Computed values

DFT-HSE06 predicts that orthorhombic distrontium germanide (No. 62) has a calculated lowest direct bandgap of 0.81 eV. r2SCAN+rVV10 predicts that monoclinic Sr2GaSe4 (No. 14) has a modulus of rigidity of 19 GPa and a Young modulus of 49 GPa. DFT-r2SCAN predicts that orthorhombic Cr3C2 (chrome carbide) (No. 63) has an E_f of 0.02 eV atom⁻¹. In experiments on Cr3C2 (Pnma), the formation enthalpy is -85.1 kJ/mol, or -0.176 eV/atom (298 K). the study of adsorption in HSE06 (starting from r2SCAN+rVV10's structures) predicts that the (0001) surface plane of rhombohedral Pb3Bi2Te6 (No. 166) has a HSE06 adsorption energy of H of 1.24 eV. r2SCAN+rVV10 gives the (0 1 0) surface plane of monoclinic Sc2Se2S (No. 12) a surface energy σ of 0.62 J/m^2. r2SCAN+rVV10 predicts that monoclinic Sc5S6 (No. 12) has a modulus of rigidity of 62 GPa and a Young modulus of 151 GPa. HSE06+D3 gives rhombohedral Bi3SbTe6 (No. 166) a calculated band gap Eg of 0.46 eV. r2SCAN+rVV10 predicts that monoclinic AgBiW2O8 (silver bismuth tungstate) (No. 12) has an electron DOS mass of 2.46 m0, a hole density-of-states effective mass of 6.51 m0, a smallest vertical gap to the next band up among states near the conduction band edge of 0.00 eV, a minimum directional electron effective mass of 1.27 m0, an effective electron mass mn* in the direction of largest mass of 3.02 m0 and an energy separation between the CBM and the opposite-spin conduction band edge of 0.00 eV. DFT-r2SCAN predicts that the (1 1 1) surface plane of monoclinic Zn16SnSi16Sb31 (No. 5) has a surface energy σ of 0.67 J/m^2. DFT-r2SCAN gives CuAu-ordered Ga0.5Al0.5As a modulus of rigidity of 46 GPa and a Young modulus of 115 GPa. DFT-r2SCAN predicts that monoclinic Cr(BF4)F (No. 15) (remark: the magnetic order is undecided) has a magnetization M of 0.57 μ_B/atom. DFT-r2SCAN gives zircon-type YAsO4 (I41/amd) a D_calc of 4.81 g cm⁻³, an energy relative to competing phases of -191 meV atom⁻¹ and a crystal binding energy relative to isolated atoms of 5.68 eV atom⁻¹. Measurements on YAsO4 (I41/amd) find a density of 4.866 g/cm³ (chernovite, single crystal, calculated from X-ray cell). RPBE predicts that the (2 0 -1) surface plane of monoclinic RuGe2 (No. 12) (remark: on (20−1), next to Ge) has a dissociative adsorption barrier of gas-phase H2O (RPBE) of 0.67 eV, a transition-state energy ETS for dissociative adsorption of H2O with the RPBE functional of 0.666 eV and a final-state energy EFS for H2O dissociation (adjacent fragments, RPBE) of 0.00 eV. r2SCAN+rVV10 predicts that monoclinic Hg24Cd7MnSe32 (No. 8) (remark: the magnetic order is undecided) has a maximum local magnetic moment of 4.25 μ_B, a μ_0M_s of 0.03 T, an absolute DOS spin polarization at EF of 73 % and an energy by which FM order is favored over the best competing order of 0.0 meV per magnetic atom. DFT-r2SCAN predicts that the (11-22) surface plane of trigonal Co3Si2 (No. 164) (no spin) has a surface energy σ of 2.41 J/m^2. DFT-r2SCAN gives the (11-20) surface of Zr5CdBi3 (P63/mcm) a surface energy σ of 1.15 J/m^2. DFT-HSE06 gives zincblende magnesium telluride a mean atomic volume of 33.8 A^3/atom. In experiments on MgTe (P63mc), the volume is 33.00 Å³/atom (diffraction). r2SCAN+U gives In7V8SbO28 (C2) a mean atomic volume of 13.6 A^3/atom. DFT-HSE06 predicts that monoclinic Ba2Bi2O5 (No. 14) has a calculated lowest direct bandgap of 3.00 eV. RPBE gives the (0001) surface plane of hexagonal AlB2 (aluminum diboride) (No. 191) (remark: on (0001), next to Al) a final-state energy EFS for H2 dissociation (adjacent fragments, RPBE) of -1.03 eV. r2SCAN+rVV10 gives the (001) surface of BiSb3S6 (P21/m) a surface energy σ of 0.27 J/m^2. r2SCAN+rVV10 gives the (1 1 -2) surface plane of monoclinic Ag8Cd3AuGe4Te12Se4 (No. 8) (remark: perhaps lowered by a distortion) a surface energy σ of 0.44 J/m^2. DFT-r2SCAN gives L21 Ru2VGe a D_calc of 10.10 g cm⁻³, an energy relative to competing phases of -76 meV atom⁻¹, a crystal binding energy relative to isolated atoms of 5.71 eV atom⁻¹ and a total density of states (TDOS) at EF of 0.65 per eV per atom. DFT-r2SCAN gives monoclinic Sc5As2 (No. 15) a surface energy for the energetically favored orientation and termination of 1.03 J/m^2 and a Φ (lowest-energy face, lowest-energy termination) of 3.65 eV. DFT-r2SCAN predicts that tetragonal CeMn4Al8 (No. 139) has a bulk modulus of 87 GPa. DFT-r2SCAN predicts that tetragonal PbAu2F8 (No. 82) has a calculated band gap Eg of 2.55 eV. DFT-r2SCAN predicts that monoclinic Ba8CrNb7O28 (No. 8) has a D_calc of 4.21 g cm⁻³, an energy relative to competing phases of 118 meV atom⁻¹ and a crystal binding energy relative to isolated atoms of 6.28 eV atom⁻¹. r2SCAN+rVV10 gives the (1 -1 0) surface plane of triclinic Na2HfSi2O7 (No. 2) (atoms: as cut) a semilocal ionization energy of 8.07 eV and a χ (semilocal DFT) of 2.63 eV. DFT-r2SCAN gives orthorhombic NiGe2 (nickel digermanide) (No. 64) a mean atomic volume of 14.8 A^3/atom. DFT-HSE06 gives lithiotantite (LiTa3O8) a calculated lowest direct bandgap of 5.32 eV and a bandgap calculated with spin–orbit coupling (SOC) of 5.21 eV. DFT-r2SCAN gives monoclinic Hf3As (No. 15) a magnetization M of 0.00 μ_B/atom. r2SCAN+rVV10 gives triclinic CsSnSe3 (No. 2) a bulk modulus of 17 GPa.